Task: estimate the r2SCAN meta-GGA result for cubic AlFeIr2 (space group Fm-3m, cubic).
Answer: volume per atom 13.5 Å³ per atom

When AsCoKO4 (R-3) is measured, the saturation moment per atom is 0.3143 μB (powder, in a saturating field, 2 K, SQUID magnetisation).
Q: What does r²SCAN+U give for rhombohedral AsCoKO4 (space group R-3, rhombohedral)?
A: The maximum magnetic moment on an individual atom is 2.62 μ_B, the Js is 0.00 T and the energy of the lowest non-ferromagnetic order relative to the ferromagnetic state is -1 meV per magnetic atom.

Task: estimate the r2SCAN meta-GGA result for monoclinic CoDy2O6Tc (space group P21/c, monoclinic).
Answer: theoretical density 8.43 g/cc

Q: What does r2SCAN meta-GGA give for cubic CInNi3 (space group Pm-3m, cubic)?
A: The E_form is -0.05 eV per atom.

Measurements on AlLiO6Si2 (spodumene, C2/c) find a density of 3.15 g/cm³.
Task: estimate the r²SCAN+D4 result for orthorhombic AlLiO6Si2 (space group C222, orthorhombic).
Answer: theoretical density 2.36 g/cc

Task: estimate the HSE06 hybrid DFT result for tetragonal Ba2HfO6Sn (space group P4/mmm, tetragonal).
Answer: E_form -2.86 eV per atom

Task: estimate the HSE06 hybrid DFT result for RbMnCrSe2 (space group I-4m2).
Answer: calculated band gap Eg 1.09 eV

Task: estimate the GGA-PBE result for cubic PdV5 (space group F-43m, cubic).
Answer: theoretical density 7.12 g/cc, energy relative to the most stable decomposition products 166 meV per atom, cohesive energy of the solid 5.03 eV per atom and density of states at the Fermi level 1.11 per eV per atom

Q: What does r²SCANh give for triclinic AuCl5Li4 (space group P-1, triclinic)?
A: The calculated band gap Eg is 3.64 eV.

Q: What does GGA-PBEsol give for tetragonal Cd3Te4Tl2 (space group P42/nnm, tetragonal)?
A: The E_form is -0.25 eV per atom.

Task: estimate the r²SCAN+rVV10 result for rhombohedral H7NSi (space group R3m, rhombohedral).
Answer: E_form -0.15 eV per atom

Task: estimate the r²SCAN+D4 result for GeAsSe (space group P2221).
Answer: net magnetic moment μ 0.00 μB/atom

Q: What does HSE06 hybrid DFT give for hexagonal CaCuP (space group P63/mmc, hexagonal)?
A: The net magnetic moment μ is 0.00 μB/atom.

Q: What does r2SCAN meta-GGA give for tetragonal Ga2Pd2Sr (space group I4/mmm, tetragonal)?
A: The volume per atom is 20.1 Å³ per atom.

Task: estimate the r2SCAN meta-GGA result for monoclinic AsKSe2 (space group Cc, monoclinic).
Answer: net magnetic moment μ 0.00 μB/atom

Q: What does the learned potential PET-OMat, at its own relaxed structure and not DFT's give for orthorhombic GdGeK8 (space group Cmcm, orthorhombic)?
A: The V0 (MLIP-relaxed structure) is 59.88 Å³ per atom, the MLIP formation energy (MLIP-relaxed structures) is -0.105 eV per atom and the machine-learned force field energy above the hull of competing phases at MLFF-optimised geometries is 64 meV per atom.